Compound  Space group  experimental value  Theory  Remark  Enthalpy of formation [eV/atom]
Ga2SnGeS6  Fdd2, orthorhombic  -  HSEsol  -  -0.57
beta-UO3  P21, monoclinic  formation enthalpy = -3.174 eV/atom (β, 298 K)  r2SCAN+rVV10, corrected for spin-orbit coupling  it relaxed far from the starting structure  -3.20
zinc-blende BeS  F-43m, cubic  formation enthalpy = -55.8 kcal/mol (298 K)  PBEsol  -  -1.09
Fe3Al2Si4  Cmcm, orthorhombic  -  BEEF-vdW, with its ensemble's spread  -  -0.37
AlI3  P21/c  formation enthalpy = -309 kJ/mol, or -0.801 eV/atom (298 K)  BEEF-vdW, with its ensemble's spread  -  -0.69
Ni2TaAl  Fm-3m  -  BEEF-vdW  -  -0.46
EuZnGeS4  Fddd  -  RPBE  -  -0.90
Os2Si3  Pbcn, orthorhombic  formation enthalpy = -49.5 kcal/mol (298 K)  SCAN  -  -0.45
Zn2MoO4(TeO3)  P21  -  vdW-DF-cx  -  -1.59
LaAu2Ge2  I4/mmm  -  r2SCAN+D3  -  -0.65
Ni2ZrAl  Fm-3m  -  r2SCAN0  -  -0.58
ReCl3  R-3m  formation enthalpy = -264 kJ/mol, or -0.684 eV/atom (298 K)  vdW-DF3-opt2  -  -0.85
CdSiP2  I-42d, tetragonal  formation enthalpy = -108.8 kJ/mol  PBEsol  -  -0.21
KAsSe2  Cc, monoclinic  -  MS2  -  -0.67
ThSi2-type BaGe2  I41/amd, tetragonal  -  HSE06  -  -0.52
marcasite-type RuAs2  Pnnm, orthorhombic  -  BEEF-vdW  -  -0.31
KEuSiS4  P21, monoclinic  -  LDA  -  -1.36
L10 FePt  -  formation enthalpy = -45.9 kJ/mol (give or take 0.02)  HSEsol  -  -0.48
galaxite (MnAl2O4)  -  formation enthalpy = -2100 kJ/mol, or -3.1098 eV/atom (298 K)  r2SCAN0  -  -3.06
cubic SrCl2  -  formation enthalpy = -828.4 kJ/mol (298 K)  BEEF-vdW, with its ensemble's spread  -  -2.70
Cu2CdSiS4  Pmn21  -  HSE06  -  -0.66
Dy2O3  Ia-3, cubic  formation enthalpy = -1864 kJ/mol (powder, 298 K, solution calorimetry)  HSEsol  -  -3.81
Pb4Ga4GeS12  P-421c  -  r2SCAN-L  -  -0.72
full-Heusler Ru2TiSi  -  -  r2SCAN  -  -0.97